| compound | space group | case | functional | remark | result | experiment |
|---|---|---|---|---|---|---|
| LaCl2I | P21/m | - | DFT-r2SCAN | doubtful | hole mass (harmonic mean over directions) 1.534 m_e | - |
| Sn2Ge2SSe3 | Pm | 2 + 2 superlattice | r2SCAN+rVV10 | - | hole mass (harmonic mean over directions) 0.570 m_e | - |
| Rb<sub>2</sub>Al<sub>2</sub>BiAsH<sub>2</sub> | Pm | superlattice period 1 + 1 | DFT-PBEsol | doubtful | hole mass (harmonic mean over directions) 0.240 m_e | - |
| AgScS2 | I-42d | - | DFT-HSE06 | doubtful | hole mass (harmonic mean over directions) 1.462 m_e | - |
| ordered Mg<sub>0.5</sub>Hg<sub>0.5</sub>S | I-42d | - | PBEsol+D3 | - | hole mass (harmonic mean over directions) 0.481 m_e | - |
| SnPbBiSbO<sub>4</sub>Cl<sub>2</sub> | Cm | superlattice period 2 + 2 | DFT-r2SCAN | doubtful | hole mass (harmonic mean over directions) 1.399 m_e | - |
| Mg<sub>3</sub>ZnSeSTe<sub>2</sub> | Pmm2 | superlattice period 1 + 1 | DFT-r2SCAN | - | hole mass (harmonic mean over directions) 0.599 m_e | - |
| Li<sub>3</sub>AgH<sub>4</sub>S<sub>4</sub> | P2 | - | HSEsol | - | hole mass (harmonic mean over directions) 0.956 m_e | - |
| 3R-CuAlO<sub>2</sub> | - | - | DFT-PBEsol | doubtful: two programs disagree under PBEsol | hole mass (harmonic mean over directions) 2.072 m_e | hole mass = 0.9 m_e (delafossite 3R, single crystal, in the basal plane, 300 K, ARPES) |
| Cu<sub>2</sub>InAlS<sub>2</sub>Se<sub>2</sub> | P1 | - | DFT-PBEsol | - | hole mass (harmonic mean over directions) 0.384 m_e | - |
| Sr<sub>2</sub>CeZrN<sub>4</sub> | P2/c | superlattice period 2 + 2 | DFT-PBEsol | - | hole mass (harmonic mean over directions) 0.646 m_e | - |
| Mg<sub>2</sub>Zn<sub>2</sub>SSe<sub>3</sub> | P-42<sub>1</sub>m | superlattice period 2 + 2 | DFT-PBEsol | - | hole mass (harmonic mean over directions) 0.411 m_e | - |
| ZnSe | - | - | DFT-r2SCAN | - | hole mass (harmonic mean over directions) 0.279 m_e | hole mass = 0.6 m_e (density-of-states) |
| NaLiSc2S4 | P3m1 | 1 + 1 superlattice | DFT-r2SCAN | - | hole mass (harmonic mean over directions) 0.519 m_e; median energy of the optical transitions 5.512 eV | - |
| CaCdSi2O6 | P4/mmm | 1 + 1 superlattice | HLE17 | doubtful | hole mass (harmonic mean over directions) 1.295 m_e | - |
| CsK2Au3As2 | R-3m | - | DFT-r2SCAN | - | hole mass (harmonic mean over directions) 0.540 m_e | - |
| YBiIn2O6 | P-6m2 | 2 + 2 superlattice | DFT (LDA) | - | hole mass (harmonic mean over directions) 1.716 m_e | - |
| CaAsH | R3m | - | GLLB-SC | - | hole mass (harmonic mean over directions) 0.317 m_e | - |
| CuInBr<sub>4</sub> | I-4 | - | DFT-PBEsol | - | hole mass (harmonic mean over directions) 1.562 m_e | - |
| Rb<sub>2</sub>ZrBr<sub>6</sub> | Fm-3m | - | DFT-r2SCAN | doubtful | hole mass (harmonic mean over directions) 1.233 m_e | - |
| LiCa<sub>2</sub>CuO<sub>4</sub> | P4/mmm | - | BEEF-vdW | - | hole mass (harmonic mean over directions) 0.970 m_e | - |
| LiCuSiS3 | P1 | 1 + 1 superlattice | DFT-r2SCAN | doubtful | hole mass (harmonic mean over directions) 0.792 m_e | - |
| Ca<sub>2</sub>MgBeSb<sub>2</sub>H<sub>2</sub> | P3m1 | superlattice period 1 + 1 | TM | - | hole mass (harmonic mean over directions) 0.336 m_e | - |
| RbCuC2 | P42/mmc | - | DFT-PBEsol | doubtful | hole mass (harmonic mean over directions) 1.070 m_e | - |
| SnGeSi6 | P2221 | 2 + 2 superlattice | DFT-PBEsol | - | hole mass (harmonic mean over directions) 0.193 m_e | - |
| CsScCdS<sub>3</sub> | Cmcm | - | TPSS | doubtful | hole mass (harmonic mean over directions) 0.626 m_e | - |
| BaSrCaMgCd<sub>2</sub>Sb<sub>2</sub>As<sub>2</sub> | Cm | superlattice period 1 + 1 | DFT-r2SCAN | - | hole mass (harmonic mean over directions) 0.210 m_e | - |
| Cd<sub>2</sub>SiGeN<sub>4</sub> | I-4 | superlattice period 1 + 1 | DFT-r2SCAN | - | hole mass (harmonic mean over directions) 1.097 m_e | - |
| CsRbAg<sub>2</sub>Cd<sub>2</sub>Se<sub>4</sub> | P-4m2 | superlattice period 1 + 1 | MS-PBEl | - | hole mass (harmonic mean over directions) 1.149 m_e | - |
| Ca<sub>2</sub>MoWO<sub>8</sub> | I-4 | superlattice period 1 + 1 | MVS | doubtful | hole mass (harmonic mean over directions) 2.153 m_e | - |
| Ga<sub>4</sub>P<sub>2</sub>AsSb | I-4 | - | DFT-PBEsol | - | hole mass (harmonic mean over directions) 0.143 m_e | - |
| CsNaZn<sub>2</sub>As<sub>2</sub> | P4mm | - | DFT-r2SCAN | - | hole mass (harmonic mean over directions) 0.421 m_e | - |